Simulation summary

Sn2SiC [R3m] by PET-OMat-S (machine-learned potential) -> average volume per atom 22 Å³/atom
orthorhombic silicon (Si) [Cmcm, orthorhombic] by Tersoff (force field) -> average volume per atom 20 Å³/atom [measured: Si (Fd-3m): volume = 20.02 Å³/atom (298 K, diffraction)]